Simulation summary

crystal & symmetry & method & remark & formation energy [eV/atom] & lab value \\
\hline
Sn3SiO8 & P2/m, monoclinic & optB88-vdW & doubtful: it includes the strain energy of another functional's geometry & -1.87 & - \\
Ni2GeSi & Pmc21 & DFT-LDA & doubtful: it includes the strain energy of another functional's geometry & -0.41 & - \\
RuCuAl4 & I422, tetragonal & rev-vdW-DF2 & doubtful: it includes the strain energy of another functional's geometry & -0.29 & - \\
NbW3S8 & Cm, monoclinic & r²SCAN & doubtful: it includes the strain energy of another functional's geometry & -0.96 & - \\
CoRhAgCu & P1 & DFT-LDA & doubtful: it includes the strain energy of another functional's geometry & 0.26 & - \\
HfZr4Nb2N7 & C2/m, monoclinic & GGA-PBEsol & doubtful: it includes the strain energy of another functional's geometry & -1.74 & - \\
3R-niobium disulfide & R3m, rhombohedral & r²SCAN & doubtful: it includes the strain energy of another functional's geometry & -1.14 & NbS2 (phase not stated): formation enthalpy -356 kJ/mol, or -1.23 eV/atom (298.15 K) \\
Mo4S3Te5 & Pm & DFT-LDA & doubtful: it includes the strain energy of another functional's geometry & -0.55 & - \\
Y2Al4InGaN8 & C2/m & DFT-LDA & doubtful: it includes the strain energy of another functional's geometry & -1.43 & - \\
AlSb (aluminum antimonide) & - & SevenNet-0 (machine-learned potential) & - & -0.19 & formation enthalpy -50.4 kJ/mol (298 K) \\
Na4SiO4 (sodium orthosilicate) & P-1, triclinic & SevenNet-0 (machine-learned potential) & - & -2.11 & formation enthalpy -2100 kJ/mol (298 K, Kubaschewski's thermochemical tables) \\
TiWGe & P-62m, hexagonal & GGA-PBEsol & - & -0.31 & - \\